DFT results

| formula | space group | case | functional | remark | result | experiment |
|---|---|---|---|---|---|---|
| Sr2Ru4Ge2AsP | Amm2 | - | rev-vdW-DF2 | doubtful | density of states N(E) averaged over approximately EF ± 0.2 eV 0.449 states/eV per atom | - |
| MgIn2SiN4 | I-42m | - | r²SCAN+D3(BJ)-ATM | - | static dielectric constant κ 10.1 | - |
| SrPdP | I41md | - | SG4 | - | B0 86 GPa | - |
| AlPd2 | I4/mmm | - | MS-PBEl | - | density of states N(E) averaged over approximately EF ± 0.2 eV 0.366 states/eV per atom; mean magnitude of the group velocity on the Fermi surface 7.122 10⁵ m/s | - |
| Zr6CO5 | P4/mmm | - | TM | - | cell volume per atom 12.9 Å3/atom | - |
| RuCo2Ga | Fm-3m | - | HISS | - | B0 141 GPa | - |
| BeMg3Se2Te2 | Pmm2 | - | r²SCAN+D3(BJ) | - | cell volume per atom 26.7 Å3/atom | - |
| BAl3P3Sb | Amm2 | - | PET-OMat-S (machine-learned potential) | - | cell volume per atom 20.4 Å3/atom | - |
| V2MoSi2 | P4/mbm | - | GGA-PBEsol | - | frequency of the lowest Γ-point optical mode (negative values denote imaginary frequencies) 117.2 1/cm; phonon resistivity ρph perpendicular to c at room temperature 47.85 micro-ohm cm; ρph(300 K) along c 91.65 micro-ohm cm; electron-phonon interaction constant lambda 0.607; electronic MFP λe (T = 300 K) 2.272 nm | - |
| MgHgZnSe3 | P3m1 | (11-20) biaxial strain, ε = -3% | r²SCAN+D4 | - | cell volume per atom 25.0 Å3/atom | - |
| HfMoS3Te | P3m1 | (0001) biaxial strain, ε = -0.8% | HSEsol | - | theoretical band-gap energy 0.00 eV | - |
| TiNi3In2 | P4/mmm | - | DFT-LDA | - | cell volume per atom 13.9 Å3/atom | - |
| ordered Sn0.25Ge0.625Si0.125 | P3m1 | +3% axial strain along [0001] at fixed cross-section | r²SCAN | - | theoretical band-gap energy 0.00 eV | - |
| LaMg3 | P6_3/mmc | - | r²SCAN | - | density of states N(E) averaged over approximately EF ± 0.2 eV 0.900 states/eV per atom | - |
| MgCd2S3 | P3m1 | -2% biaxial strain in the (0001) plane | HSE | - | theoretical band-gap energy 2.50 eV | - |
| Be3Zn3Se5Te | P3m1 | - | HSE | - | theoretical min. direct gap 1.849 eV; hole conductivity effective mass (directional harmonic mean) 0.323 m0 | - |
| TiSeHI | R3m | - | PET-OMat-S+D3(BJ) (machine-learned potential) | - | Hill shear modulus 32.57 GPa; polycrystalline Young's modulus (Hill) 81.67 GPa; c11 159.9 GPa; c12 46.00 GPa; c13 15.68 GPa; c33 71.68 GPa | - |
| Y2RuPtZn | Imm2 | - | HSE | - | density of states N(E) averaged over approximately EF ± 0.2 eV 0.418 states/eV per atom; Hill shear modulus 37.77 GPa; polycrystalline Young's modulus (Hill) 102.0 GPa; Poisson's ratio (Voigt–Reuss–Hill average) 0.351; speed of sound (longitudinal, polycrystalline) 4.303 km/s; transverse elastic wave velocity in the polycrystal 2.063 km/s | - |
| Ge5Sb3 | Pm-3m | - | MS0 | - | cell volume per atom 22.6 Å3/atom | - |
| barium hexafluorotitanate (BaTiF6) | Fm-3m | - | MVS | doubtful | conduction-band effective mass 5.94 m0 | - |
| Hf3N2 | R-3m | same cell size and shape as Ti3N2 | r²SCAN+SOC | - | density of states N(E) averaged over approximately EF ± 0.2 eV 0.295 states/eV per atom | - |
| ZrNiSi | C2/m | - | r²SCAN+rVV10 | - | cell volume per atom 14.8 Å3/atom | - |
| ordered Rb1.5K0.5Se | P-4m2 | - | GGA-PBEsol | - | theoretical band-gap energy 1.80 eV | - |
| mercury selenide (HgSe) | Pnma | (100) biaxial strain, ε = -1.5% | r²SCAN+D3(BJ) | without LO-TO splitting | highest Γ-point phonon frequency 201 1/cm | unstrained HgSe (F-43m): highest zone-centre phonon = 132 cm⁻¹ (far-infrared reflectivity) |
| Ba2MgInAu4Zn4 | C2/m | - | r²SCAN | - | ΔHf -0.51 eV per atom | - |
| beta-HgS | F-43m | - | GGA-PBEsol | - | ω_max(Γ) of the simulation cell 271.1 1/cm | - |
| KSrP | R-3m | - | GGA-PBEsol | - | frequency of the lowest Γ-point optical mode (negative values denote imaginary frequencies) 79.19 1/cm; mean phonon thermal conductivity κph at a temperature of 300 K 1.948 W m⁻¹ K⁻¹; phonon thermal conductivity perpendicular to the c-axis at room temperature 1.751 W m⁻¹ K⁻¹; c-axis lattice thermal conductivity at room temperature 2.342 W m⁻¹ K⁻¹; orientation-averaged phonon thermal conductivity at room temperature for isotopically pure material 1.952 W m⁻¹ K⁻¹ | - |
| HgAlSCl | P3m1 | - | rVV10 | - | theoretical band-gap energy 1.53 eV | - |
| BSb | P63mc | - | r²SCAN | doubtful | mean high-frequency relative permittivity 10.54; isotropically averaged refractive index n(λ → ∞) 3.247 | - |
| CaRu2GeAs | I4mm | (100) biaxial strain, ε = -0.5% | r²SCAN+SOC | - | density of states N(E) averaged over approximately EF ± 0.2 eV 0.510 states/eV per atom; strain energy Es 0.577 meV/atom; avg. in-plane stress (+ = tension) -1.048 GPa | - |
| germanium ditelluride (GeTe2) | I4/mmm | - | HSE | doubtful | density of states N(E) averaged over approximately EF ± 0.2 eV 0.307 states/eV per atom | - |
| Ti3Cu4Ge2 | P-62m | - | r²SCAN | doubtful | electrical resistivity at 300 K 94.1 micro-ohm cm | - |